DFT results

crystal & space group & case & method & remark & result & experimental value \\
\hline
Sn4CuAu3 & P-3m1 & +1% biaxial strain in the (0001) plane & PW91 & - & DOS at the Fermi level 0.349 states/eV per atom & - \\
strontium zirconium vanadium oxide Sr2ZrVO6 & P4/mmm, no. 123 & +3% biaxial strain in the (001) plane & GGA-PBE & - & DOS at the Fermi level 0.271 states/eV per atom; spin polarization ratio near the Fermi energy 100 %; largest single-site spin moment (m_max) 0.795 Bohr magnetons; energy difference ΔE with respect to the unstrained lattice 22.88 meV/atom; mean biaxial stress (tension positive) 8.880 GPa & - \\
ruthenium nickel germanide RuNiGe2 & P21, no. 4 & at 4 GPa & GGA-PBE & - & DOS at the Fermi level 0.149 states/eV per atom & - \\
Ni2Ag3Cu2Ga & Pmmm & at 9 GPa & WC & - & DOS at the Fermi level 0.282 states/eV per atom & - \\
titanium niobium sulfide TiNbS4 & Cmmm, no. 65 & - & GGA-PBEsol & - & DOS at the Fermi level 0.486 states/eV per atom & - \\
chromium cobalt antimonide CrCoSb4 & P2/m, no. 10 & - & GGA-PBE & - & DOS at the Fermi level 0.418 states/eV per atom; spin polarization ratio near the Fermi energy -53.11 %; largest single-site spin moment (m_max) 1.943 Bohr magnetons & - \\
Cu & Fm-3m & - & AM05 & - & DOS at the Fermi level 0.286 states/eV per atom; mean Fermi velocity ⟨v_F⟩ 11.35 10⁵ m/s; elastic stiffness constant C11 215.3 GPa; elastic stiffness constant C12 155.3 GPa & C11 = 168 GPa (fcc, single crystal), C12 = 123 GPa (fcc, single crystal, 298 K) \\
VWC2 & P-6m2 & +6.75% shear strain between [1-100] and [0001] & GGA-PBE & - & DOS at the Fermi level 0.538 states/eV per atom; mean Fermi velocity ⟨v_F⟩ 4.643 10⁵ m/s & - \\
yttrium indium nitride YInN2 & P4/mmm, no. 123 & -1% biaxial strain in the (001) plane & r²SCAN & - & DOS at the Fermi level 0.004 states/eV per atom; energy difference ΔE with respect to the unstrained lattice 3.150 meV/atom; mean biaxial stress (tension positive) -3.503 GPa & - \\
NbWS2Se2 & P-6m2, no. 187 & on the lattice of ReWS2Se2 & PBE+D3(BJ) & - & DOS at the Fermi level 0.913 states/eV per atom & - \\
copper zinc tin oxide CuZnSn2O6 & R3, no. 146 & at 16 GPa & GGA-PBE & - & DOS at the Fermi level 0.458 states/eV per atom; spin polarization ratio near the Fermi energy -100 %; largest single-site spin moment (m_max) 0.640 Bohr magnetons & - \\
NiSiN2 & P3m1, no. 156 & +4.5% shear strain between [11-20] and [0001] & GGA-PBEsol & - & DOS at the Fermi level 0.607 states/eV per atom; mean Fermi velocity ⟨v_F⟩ 2.527 10⁵ m/s; energy difference ΔE with respect to the unstrained lattice 3.799 meV/atom; shear component of the stress tensor 2.744 GPa & - \\
intermetallic Ag4AuNiSn2 & P-4m2, no. 115 & on the lattice of Ag4CuNiSn2 & GGA-PBEsol & doubtful & DOS at the Fermi level 0.397 states/eV per atom & - \\
MgScAgTl & F-43m & - & LDA & - & DOS at the Fermi level 0.372 states/eV per atom; mean Fermi velocity ⟨v_F⟩ 6.866 10⁵ m/s & - \\
Ti6BSi2 & P-62m, no. 189 & +3% shear strain between [1-100] and [0001] & GGA-PBE & - & DOS at the Fermi level 0.613 states/eV per atom; energy difference ΔE with respect to the unstrained lattice 4.869 meV/atom; shear component of the stress tensor 3.529 GPa & - \\
Pb2Ga2Te5 & P-3m1 & - & rVV10 & doubtful & DOS at the Fermi level 0.461 states/eV per atom & - \\
CdTe & P63/mmc & - & GGA-PBE & - & DOS at the Fermi level 0.254 states/eV per atom; mean Fermi velocity ⟨v_F⟩ 3.947 10⁵ m/s & - \\
FePdAgIn & F-43m & - & GGA-PBE & - & DOS at the Fermi level 0.627 states/eV per atom; mean Fermi velocity ⟨v_F⟩ 4.440 10⁵ m/s; spin polarization ratio near the Fermi energy -45.55 %; largest single-site spin moment (m_max) 2.955 Bohr magnetons & - \\
rocksalt gallium(III) arsenide & Fm-3m, no. 225 & - & LDA & - & DOS at the Fermi level 0.552 states/eV per atom; mean Fermi velocity ⟨v_F⟩ 9.646 10⁵ m/s; energy difference ΔE with respect to the zincblende phase 277.2 meV/atom & - \\
intermetallic Au5CoSn2 & Pmm2, no. 25 & at 2.5 GPa & GGA-PBEsol & - & DOS at the Fermi level 0.673 states/eV per atom; spin polarization ratio near the Fermi energy -51.40 %; largest single-site spin moment (m_max) 1.477 Bohr magnetons & - \\
Fe2Co2PdPtMnNi & R3m, no. 160 & at 12 GPa & GGA-PBE & - & DOS at the Fermi level 1.267 states/eV per atom; spin polarization ratio near the Fermi energy -41.39 %; largest single-site spin moment (m_max) 2.626 Bohr magnetons & - \\
rocksalt vanadium monocarbide & - & - & GGA-PBE & - & DOS at the Fermi level 0.575 states/eV per atom; mean Fermi velocity ⟨v_F⟩ 4.611 10⁵ m/s & - \\
lithium bismuth telluride LiBiTe2 & R3m, no. 160 & on the lattice of LiInTe2 & GGA-PBE & - & DOS at the Fermi level 0.102 states/eV per atom & - \\
Co & Fm-3m & - & optB86b-vdW & - & DOS at the Fermi level 1.220 states/eV per atom; mean Fermi velocity ⟨v_F⟩ 3.640 10⁵ m/s; spin polarization ratio near the Fermi energy -76.28 %; VRH shear modulus G 107.3 GPa; E_VRH 277.6 GPa; elastic stiffness constant C11 308.4 GPa & Young's modulus = 199.7 GPa (β (fcc), 298 K), C11 = 225 GPa (298 K); Co (P63/mmc): shear modulus = 76.3 GPa \\
hexagonal titanium diboride & - & - & GGA-PBE & - & DOS at the Fermi level 0.142 states/eV per atom; VRH shear modulus G 257.6 GPa; E_VRH 576.9 GPa; elastic stiffness constant C11 649.8 GPa; elastic stiffness constant C12 67.50 GPa; elastic stiffness constant C13 102.1 GPa & shear modulus = 259 GPa (ceramic, extrapolated to zero porosity), Young's modulus = 510 GPa (fiber), C11 = 690 GPa (single crystal), C12 = 48 GPa (single crystal, dynamic resonance), C13 = 93 GPa (single crystal, dynamic resonance) \\
MoTaS2Se2 & P-6m2, no. 187 & - & GGA-PBE & - & DOS at the Fermi level 0.464 states/eV per atom & - \\
Ti & Im-3m & - & GGA-PBEsol & - & DOS at the Fermi level 2.059 states/eV per atom; mean Fermi velocity ⟨v_F⟩ 3.138 10⁵ m/s & - \\
manganese(II) telluride (MnTe) & Fm-3m, no. 225 & +0.5% biaxial strain in the (111) plane & GGA-PBE & not the ground state & DOS at the Fermi level 0.741 states/eV per atom; mean Fermi velocity ⟨v_F⟩ 5.217 10⁵ m/s; spin polarization ratio near the Fermi energy -34.54 %; largest single-site spin moment (m_max) 4.017 Bohr magnetons; mean biaxial stress (tension positive) 0.429 GPa & unstrained MnTe (NiAs type, P63/mmc): ordered moment = 5 μB (for Mn) \\
PtTi3GeSi3 & Pm, no. 6 & - & r²SCAN & - & DOS at the Fermi level 0.575 states/eV per atom & - \\
PbSiGe2 & P3m1 & +1.2% shear strain between [11-20] and [1-100] & GGA-PBE & - & DOS at the Fermi level 0.160 states/eV per atom; mean Fermi velocity ⟨v_F⟩ 3.583 10⁵ m/s; energy difference ΔE with respect to the unstrained lattice 0.328 meV/atom; shear component of the stress tensor 0.326 GPa & - \\
hafnium molybdenum nitride HfMoN & Pmn21, no. 31 & - & LDA & - & DOS at the Fermi level 0.532 states/eV per atom & - \\
iridium carbide Ir4C & Pm-3m, no. 221 & - & r²SCAN & - & DOS at the Fermi level 1.177 states/eV per atom & - \\